{"compound": "wurtzite InSb", "method": "r2SCAN+rVV10", "atomic volume [Å3/atom]": 35, "lab value": "InSb (F-43m): volume 33.98 Å³/atom (diffraction)"}
{"compound": "K2PaF7", "space_group": "#15", "method": "r2SCAN+rVV10", "atomic volume [Å3/atom]": 15, "lab value": "volume 15.44 Å³/atom (diffraction)"}
{"compound": "ordered Cs0.5K0.5FeO2", "space_group": "#82", "method": "r²SCAN", "atomic volume [Å3/atom]": 17}
{"compound": "KVF3", "space_group": "P63/mmc", "method": "r²SCAN", "atomic volume [Å3/atom]": 16, "lab value": "KVF3 (Pm-3m): volume 14.10 Å³/atom (diffraction)"}
{"compound": "CsBiSe2", "space_group": "#166", "method": "r2SCAN+rVV10", "atomic volume [Å3/atom]": 34}
{"compound": "SnWO3", "space_group": "P-1", "method": "r2SCAN+rVV10", "atomic volume [Å3/atom]": 15}
{"compound": "Cs2Tl7F9", "space_group": "#143", "method": "r²SCAN", "atomic volume [Å3/atom]": 24}
{"compound": "Sc5FeGe2", "space_group": "#140", "method": "GGA-PBEsol", "atomic volume [Å3/atom]": 19}
{"compound": "K2PdH4", "space_group": "#139", "method": "r2SCANh", "atomic volume [Å3/atom]": 18}
{"compound": "thortveitite-type Ca2As2O7", "space_group": "#12", "method": "r2SCAN+rVV10", "atomic volume [Å3/atom]": 14}
{"compound": "Cs2SrBi3", "space_group": "#194", "method": "GGA-PBE", "atomic volume [Å3/atom]": 42}
{"compound": "rocksalt EuS", "space_group": "#225", "method": "r2SCAN+D3", "atomic volume [Å3/atom]": 25, "lab value": "volume 26.58 Å³/atom (diffraction)"}
{"compound": "Mn2IrAu2", "space_group": "#139", "method": "r²SCAN", "atomic volume [Å3/atom]": 15}
{"compound": "Sr2LaInS4", "space_group": "#123", "method": "r2SCAN+rVV10", "atomic volume [Å3/atom]": 26}
{"compound": "ordered Na0.5Li0.5BeF3", "space_group": "#15", "method": "GGA-PBE", "atomic volume [Å3/atom]": 11}
{"compound": "CsPt3Tl", "space_group": "#164", "method": "r²SCAN", "atomic volume [Å3/atom]": 36}
{"compound": "NaTaWO6", "space_group": "#146", "method": "r²SCAN", "atomic volume [Å3/atom]": 14}
{"compound": "Ba3Sb2", "space_group": "#63", "method": "r²SCAN", "atomic volume [Å3/atom]": 47}
{"compound": "Li3Fe2O5", "space_group": "#5", "method": "r2SCAN+U", "atomic volume [Å3/atom]": 9}
{"compound": "Pb2ZnWO6", "space_group": "#107", "method": "r2SCAN+rVV10", "atomic volume [Å3/atom]": 13}
{"compound": "NiPt5Cu", "space_group": "#38", "method": "r²SCAN", "atomic volume [Å3/atom]": 14}
{"compound": "LiOsWO6", "space_group": "#65", "method": "r²SCAN", "atomic volume [Å3/atom]": 11}
{"compound": "fcc Ti", "method": "optB86b-vdW", "atomic volume [Å3/atom]": 17, "lab value": "Ti (P63/mmc): volume 17.66 Å³/atom (diffraction)"}
{"compound": "(NH4)2HAsO4", "space_group": "#14", "method": "r2SCAN+rVV10", "atomic volume [Å3/atom]": 9, "lab value": "volume 9.01 Å³/atom (293 K, diffraction)"}